crystal; symmetry; system; method; remark; calculated energy gap [eV]; lab value
tetragonal IrUSi3; I4mm; -; HSE06; -; 0.00; band gap 0 eV (a metal, no gap)
trigonal NbTaMg4O9; P3c1; -; PBEsol; -; 3.88; -
orthorhombic BiMnSe2Br; Pnma; (010) slab, 8.0 Å film; PBEsol; not the ground state; 0.66; -
tetragonal Ba4PBiO; I4mm; (100) slab, 10.2 Å film; HSE06; -; 0.71; -
hexagonal PtLa2As2; P6_3/mmc; -; PBEsol; -; 0.00; -
tetragonal Pt2TiScCa; I-4m2; (100) slab, 13.1 Å film; HSE06; -; 0.00; -
tetragonal AuNiPd2; P4/mmm; -; PBEsol+SOC; -; 0.00; -
monoclinic PtSnZrS6; Cm; -; HSE03; -; 1.78; -
trigonal BiSnIn2Au; P3m1; (11-20) slab, 4.5 Å film; r²SCAN+SOC; -; 0.00; -
tetragonal ordered Rb0.8K0.2I; I4/mmm; (100) slab, 10.2 Å film; HSE06; -; 4.35; -
trigonal CdPb2SeTe2; P3m1; (11-20) slab, 4.4 Å film; HSE06; -; 1.77; -
monoclinic ZnLiNaO2; C2/m; -; HSE06; -; 3.42; -
trigonal Cd3MgS3Se; P3m1; (11-20) slab, 8.3 Å film; HSE06; -; 2.90; -
tetragonal GaCu2La2; P4/mbm; (101) slab, 7.0 Å film; r²SCAN+D4; -; 0.00; -
Rb2TeO2F4; -; (110)-oriented slab, about 10 Å thick ({10-10} on the underlying hexagonal axes), with Tl for the outermost Rb; HSE06; -; 4.53; -
orthorhombic PtGeTe; Pca2_1; (010) slab, 18.9 Å film; HISS; -; 0.38; -